PBE run on O3-type NaCoO2, at 10 GPa (remark: doubtful) finished: CBM effective mass = 1.13 m0
r2SCAN run on MoAs (P6_3/mmc) finished: electronic density of states near the Fermi level (within about 0.2 eV) = 0.478 states/eV per atom, average electron speed at the Fermi level = 5.437 10⁵ m/s
PBE run on ordered ScVGe0.5Si0.5 (P4mm), -1% uniaxial strain parallel to [100] finished: theoretical Eg = 0.00 eV
r2SCAN run on Ta2Nb4C3 (C2/m), C2/m ordering, 44% unlike pairs finished: formation energy per atom = -0.66 eV per atom
LDA run on 1T-TiSe2 (P-3m1), +1% biaxial strain in the (0001) plane (remark: without LO-TO splitting) finished: highest phonon wavenumber at q = 0 (without LO–TO splitting) = 308 cm⁻¹
PBEsol run on NaCl-type NaH finished: density ρ = 1.449 g cm⁻³, mean nearest-neighbour distance = 2.396 Å, lattice constant a = 4.791 Å, mean distance d_avg of the 6 nearest atoms from the H site = 2.396 Å [experiment: density 1.36 g/cm³ (rock salt, X-ray density), a = 4.88 Å (rock salt, X-ray diffraction)]
PBEsol run on D022 TiAl3 (I4/mmm) (remark: without LO-TO splitting) finished: highest phonon wavenumber at q = 0 (without LO–TO splitting) = 350 cm⁻¹
PBE run on NbN (Fm-3m) finished: C44 = 72.92 GPa, VRH Poisson's ratio = 0.323, isotropic aggregate VP = 7.651 km/s, transverse sound velocity vt of the polycrystalline aggregate = 3.910 km/s, Debye temperature from elastic constants = 585.8 K [experiment: C44 117 GPa (295 K, neutron scattering), Poisson's ratio 0.26 (sound velocity), Debye temperature 363 K (calorimetric, heat capacity); NbN (hexagonal epsilon-NbN, P63/mmc): longitudinal speed of sound 8.77 km/s (ceramic, 300 K, ultrasonic interferometry), transverse speed of sound 4.91 km/s (ceramic, 300 K, ultrasonic interferometry)]
PET-MAD-S 1.6 (machine-learned potential) run on ordered Zn0.5Cd0.5Se0.25Te0.75 (R3m) finished: K0 = 44 GPa
PBEsol run on Li2MgPb (P6_3/mmc), -2.4% (10-10) biaxial strain finished: mean atomic volume = 21.3 A^3/atom [experiment: unstrained Li2MgPb (Fm-3m): volume 19.49 Å³/atom (diffraction)]
MACE-MPA-0 (machine-learned potential) run on ScAu2MnO4 (P-3m1) finished: lowest zone-center optical phonon frequency (negative if imaginary) = -69.48 cm⁻¹
PET-OMAD-S (machine-learned potential) run on Mo2N (I4_1/amd), (001)-plane biaxial strain: +3%, cell clamped out of plane finished: strain-induced change in total energy = 41.10 meV atom⁻¹, average in-plane stress (σxx + σyy)/2 (tensile > 0) = 17.27 GPa
mBJ run on Fe3GaO6 (R3), +1% (0001) biaxial strain finished: max. atomic spin moment ms = 4.093 μB
GFN1-xTB (tight binding) run on zinc-blende GaAs (F-43m) finished: Vickers hardness HV from an empirical formula = 4.364 GPa, isotropic aggregate VP = 4.355 km/s, transverse sound velocity vt of the polycrystalline aggregate = 2.408 km/s, Debye temperature from elastic constants = 276.6 K [experiment: Vickers hardness 7.5 GPa (sphalerite, 50 g load), longitudinal speed of sound 5150 m/s, transverse speed of sound 3.35 km/s (300 K), Debye temperature 360 K (zinc blende, calorimetric)]
rVV10 run on MgGe2HfO5 (P3m1), at 0.5 GPa finished: lattice constant a = 3.249 Å, c-axis lattice parameter = 14.83 Å, density ρ = 5.242 g cm⁻³, mean nearest-neighbour distance = 2.047 Å, mean distance d_avg of the 6 nearest atoms from the Hf site = 2.117 Å
rigid-ion Morse (force field) run on ordered Mg0.5Zn0.5O (Ima2) finished: mean atomic volume = 12.4 A^3/atom
PBE run on FePd (Pm-3m) (remark: not the ground state; without LO-TO splitting) finished: highest phonon wavenumber at q = 0 (without LO–TO splitting) = 170 cm⁻¹
PBEsol run on L11 PtCu (R-3m), at 3 GPa finished: mean atomic volume = 13.2 A^3/atom
PBE run on ordered VW0.5Mo0.5S4 (P-6m2) finished: net spin moment = 0.13 μ_B/atom
LDA run on rutile GeO2 (P4_2/mnm), -0.8% (001) biaxial strain finished: mean atomic volume = 9.0 A^3/atom [experiment: unstrained GeO2 (P42/mnm): volume 9.23 Å³/atom (diffraction)]
HSE06@PBE run on WMoO6 (Pm), +2.25% shear strain between [100] and [010] finished: theoretical Eg = 2.96 eV
PBE+D3(BJ) run on Te3O4 (Pmmm), at 4 GPa finished: largest Te–ligand distance in the first coordination shell = 2.650 Å, relative change in volume ΔV/V0 = -7.507 %
MACE-MPA-0+D3(BJ) (machine-learned potential) run on MgCdZnO3 (P21) finished: formation energy per atom = -1.85 eV per atom
rigid-ion Morse (force field) run on cubic BaTiO3 (Pm-3m), +2% biaxial strain in the (001) plane (remark: without LO-TO splitting) finished: highest phonon wavenumber at q = 0 (without LO–TO splitting) = 645 cm⁻¹ [experiment: unstrained BaTiO3 (P4mm): highest zone-centre phonon 519 cm⁻¹ (polycrystal, Raman)]
RPBE run on 4H-Ge (P63/mmc) finished: mean atomic volume = 24.5 A^3/atom [experiment: Ge (Fd-3m): volume 22.63 Å³/atom (diffraction)]
PBE run on BaSrHfPbO6 (Pmm2) finished: theoretical minimum direct band gap = 1.546 eV
PBE run on InGaAl5As7 (Cm), uniaxial [010] strain of +2%, laterally clamped finished: hole conductivity effective mass (directional harmonic mean) = 0.182 m0, strain-induced change in total energy = 3.451 meV atom⁻¹, uniaxial tensile stress (negative in compression) = 2.276 GPa
PBE+D4 run on ordered Cd0.75Zn0.25Te0.5Se0.5 (Pm), -1.5% (001) biaxial strain finished: mean atomic volume = 29.8 A^3/atom
PBE run on ordered PdNiSi0.5Ge1.5 (Pm), -1% (001) biaxial strain finished: largest Ni–ligand distance in the first coordination shell = 3.004 Å, strain perpendicular to the (001) plane = 1.209 %
PBEsol run on rock-salt NaBr (Fm-3m), +3% biaxial strain in the (001) plane finished: density ρ = 3.120 g cm⁻³, mean nearest-neighbour distance = 2.932 Å, min. Na–1NN distance = 2.932 Å, largest Na–ligand distance in the first coordination shell = 3.056 Å, strain perpendicular to the (001) plane = -1.189 % [experiment: unstrained NaBr (cubic, Fm-3m): density 3.2 g/cm³ (298 K)]
PBEsol run on ordered Ga0.875Al0.125P0.75Sb0.25 (Pm) finished: formation energy per atom = -0.28 eV per atom
PBE run on TlNaBa2I6 (P4/mmm) finished: hole conductivity effective mass (directional harmonic mean) = 1.790 m0